First-principles data

Hf1 O8 Ti1 Zr2 [I-42m, tetragonal] was studied in hybrid DFT (HSE06), where its calculated direct gap Eg,dir equals 5.345 eV.

Zn6S5Se [P3m1] was studied in hybrid DFT (HSE06), where its calculated direct gap Eg,dir equals 2.810 eV.

Within HSE03, Ge2 Mg8 Si1 Sn1 [I4/mmm, tetragonal] is found to have a calculated direct gap Eg,dir of 0.294 eV.

Within HSE06@PBE, Cs2PtI6 (cesium platinum iodide) [Fm-3m, cubic] is found to have a calculated direct gap Eg,dir of 1.300 eV. In the lab, it shows an optical gap of 1.3 eV (powder, UV-vis-NIR with integrating sphere).